Computed values

[PBE] Ba2AuSbS4 (space group Pmmm, orthorhombic) (remark: doubtful: it relaxed to a cell whose proportions differ from the given one's by over 8%): volume = 28.7 Å^3/atom
[PBE] NbMoCN (space group R3m, rhombohedral), biaxial ε_∥ = -3%, (0001) plane: strain perpendicular to the (0001) plane = 2.886 %
[MACE-MPA-0 (machine-learned potential)] Sc3InN4 (space group Pm-3m): polycrystalline P-wave velocity = 8.400 km/s, transverse acoustic velocity v_T in polycrystalline form = 5.135 km/s, Debye temperature derived from elastic moduli = 741.1 K
[PBE] SnSe2 (space group I-42d, tetragonal): c13 = 11.02 GPa, c33 = 21.16 GPa, c44 = 9.27 GPa, Poisson's ratio (Hill) = 0.248, polycrystalline P-wave velocity = 2.024 km/s, transverse acoustic velocity v_T in polycrystalline form = 1.172 km/s
[Tersoff (force field)] GeSi4 (space group R3m, rhombohedral), uniaxial [11-20] strain of -2.25%: ΔE vs. the undeformed cell = 4.563 meV/atom, σ (uniaxial, tension positive) = -3.120 GPa
[r2SCAN] double perovskite Ba2ZnMoO6: computed energy gap = 2.58 eV
[Tersoff (force field)] wurtzite SiGe (space group P63mc, hexagonal), at 2 GPa: volume = 20.8 Å^3/atom
[PBEsol] GdB6 (space group Pm-3m): maximum local spin moment = 6.615 μB; vs experiment: ordered moment 6.9 μB (for Gd, neutron diffraction)
[LDA] Ge2SbAlTe5 (space group P3m1), at 1 GPa: volume = 26.1 Å^3/atom
[PET-MAD-S 1.6+D3(BJ) (machine-learned potential)] BiSbTe3 (space group R3m, rhombohedral): volume = 33.9 Å^3/atom
[LDA] CoNi7Si3Ge (space group Pm, monoclinic): D(E) averaged from about 0.4 eV below to about 0.4 eV above E_F = 0.435 states/eV per atom
[PBEsol] HfTi2NiSi4 (space group Pm, monoclinic), biaxial ε_∥ = -1%, (010) plane: D(E) averaged from about 0.2 eV below to about 0.2 eV above E_F = 0.529 states/eV per atom, ΔE vs. the undeformed cell = 2.212 meV/atom, average of the two in-plane principal stresses (tension taken as positive) = -2.397 GPa
[LDA] Hf2ZrSe3Te3 (space group P3m1, trigonal): D(E) averaged from about 0.2 eV below to about 0.2 eV above E_F = 0.254 states/eV per atom
[PBEsol] TiVO4 (space group Pmn21, orthorhombic): maximum local spin moment = 0.625 μB
[rVV10] PbGeO2 (space group P4/nmm, tetragonal): E_f = -1.19 eV/atom
[PBE] Li2FeRh2C2 (space group Pbam): a-axis length = 5.956 angstrom, lattice constant b = 8.681 angstrom, unit-cell parameter c = 2.692 angstrom
[vdW-DF] Pt2GeSi (space group Pmn21, orthorhombic), (010) plane strained biaxially by +1%, remaining dimensions unchanged: D(E) averaged from about 0.2 eV below to about 0.2 eV above E_F = 0.240 states/eV per atom
[LDA] Mg2CdO3 (space group C2/m): electron effective mass m* = 0.27 m0
[PW91] monoclinic LiBO2, at 4 GPa (remark: doubtful): hole effective mass (harmonic mean over directions) = 2.063 m0
[MACE-MPA-0 (machine-learned potential)] Mg4MnO5 (space group I4/mmm), +1% biaxial strain in the (001) plane: volume = 10.2 Å^3/atom
[PBEsol] zinc-blende BP (remark: without LO-TO splitting): highest phonon wavenumber at q = 0 (without LO–TO splitting) = 811 cm⁻¹; vs experiment: highest zone-centre phonon 794 cm⁻¹ (zinc blende, 300 K, Raman scattering)
[PBE] TaO2Br (space group P4/mmm, tetragonal) (remark: doubtful): hole effective mass (harmonic mean over directions) = 1.887 m0
[PBEsol] orthorhombic CrVO4: E_f = -2.24 eV/atom
[PBE] Cd3Ga2O6 (space group R3m), +3% uniaxial strain along [11-20], other dimensions held: ΔE vs. the undeformed cell = 4.779 meV/atom, σ (uniaxial, tension positive) = 3.593 GPa
[PBEsol] RuCu2Al (space group Fm-3m): product of resistivity and electron mean free path, averaged over directions = 9.714 10⁻¹⁶ Ω m²
[r2SCAN] Sr2HfNbO6 (space group I4/m, tetragonal): a-axis length = 5.709 angstrom, unit-cell parameter c = 8.197 angstrom, calculated density = 6.745 g/cm3, avg. NN distance r_NN = 2.156 angstrom, shortest Hf–neighbor distance in the first coordination shell = 2.067 angstrom, d_max from Hf to its first coordination shell = 2.067 angstrom
[LDA] Cu4SbAs (space group P4mm): D(E) averaged from about 0.2 eV below to about 0.2 eV above E_F = 0.320 states/eV per atom
[PBEsol] NiBr2, sheet, +2% uniaxial strain in its plane, at right angles to a shortest lattice vector, other dimensions held: maximum local spin moment = 1.337 μB, ΔE vs. the undeformed cell = 2.182 meV/atom, uniaxial stress as force per unit width (positive for tension) = 1.006 N/m
[HSE03] Cu2SO4, nanosheet: computed lowest direct bandgap = 3.786 eV
[PBE+rVV10L] TiOTe (space group P3m1): D(E) averaged from about 0.2 eV below to about 0.2 eV above E_F = 0.654 states/eV per atom, average Fermi velocity = 1.885 10⁵ m/s
[LDA] YAlN2 (space group P4/mmm, tetragonal), at 3 GPa: compression modulus = 209 GPa
[PBE] In3AlAs4 (space group Cm, monoclinic), ordered Cm structure with 46% unlike-atom pairs: configurational energy relative to the ordered Cm structure containing 42% unlike pairs = -3.424 meV/atom